Calculated properties

r2SCAN+rVV10 gives aluminum nitride a formation enthalpy of -1.69 eV/atom. In experiments on it, the formation enthalpy is -1.65 eV/atom (298 K, Kubaschewski thermochemical tables). r²SCAN gives Y5Zn2 [No. 15] a V/N of 28.0 Å^3/atom. r2SCAN+rVV10 predicts that the (101) surface of Zn3Sb2 [P42/nmc] has an ionization energy of 4.56 eV. r2SCAN+rVV10 predicts that Na2Pd3O4 [No. 71] has a D_calc of 6.59 g cm⁻³, an E_hull (compound itself excluded from the hull) of 3 meV per atom and a cohesive energy of 4.02 eV/atom. As measured, Na2Pd3O4 (Immm) has a density of 6.5 g/cm³ (orthorhombic, X-ray density, X-ray diffraction). HSE06 predicts that sodium ditungstate [No. 36] has a formation enthalpy of -2.14 eV/atom. In the lab, Na2W2O7 (Cmce) shows a formation enthalpy of -2485 kJ/mol, or -2.341 eV/atom. QSGW with the vertex gives InGa7Sb8 [No. 216] an E_g (QSGW with vertex corrections) of 0.70 eV. r²SCAN gives Ta2V3Si (11-21) [No. 194] a specific surface energy of 2.73 J m-2. r²SCAN predicts that LaMgSi [No. 62] has a net magnetic moment μ of 0.00 Bohr magnetons per atom. HSE06 gives CuGaSiSe4 [I-4] a computed smallest valence-to-conduction band separation at the same k-point of 2.59 eV and a computed band gap with SOC of 2.51 eV. a hybrid's calculation of manganese's light (HSE06 ΔSCF on r2SCAN+U's structure, scaled to measurement) gives wurtzite-derived Zn2PN3 an emission energy E_em of Mn²⁺ of 1.873 eV. HSE06 with spin-orbit coupling gives MgSb2(PO4)2(OH)2 [No. 1] a computed bandgap of 4.84 eV. r2SCAN0 predicts that Sr26LuO27 [Fm-3m] has a net magnetic moment μ of 0.00 Bohr magnetons per atom.